Computed values

HgBeS<sub>2</sub> [I-42d] by hybrid DFT (HSE06) => theoretical least direct gap 2.53 eV, density 5.94 g/cm³, energy above competing phases 39 meV/atom
La<sub>2</sub>Pd<sub>5</sub>Ge<sub>2</sub> [P4/mmm], (112) face by DFT (r2SCAN) => surface energy 1.15 J/m²
Ti<sub>3</sub>Zn<sub>3</sub>N [Fd-3m] by r2SCAN+rVV10 => theoretical band gap 0.00 eV
Hf<sub>4</sub>TiN<sub>5</sub> [R-3m] by DFT (r2SCAN) => theoretical band gap 0.00 eV
NaSrAs [P-62m] by DFT (r2SCAN) => volume 27.1 Å³ per atom [experimental value: volume 27.04 Å³/atom (diffraction)]
Sr<sub>2</sub>Mg(BO<sub>3</sub>)<sub>2</sub> [C2/m] by DFT (r2SCAN) => energy of formation -3.05 eV per atom
orthorhombic rhodium monogermanide, (111) face by DFT (r2SCAN) => work function 4.44 eV
CsErFeSe3 [Cmcm] by DFT (r2SCAN) (remark: 4f levels left out) => theoretical band gap 0.50 eV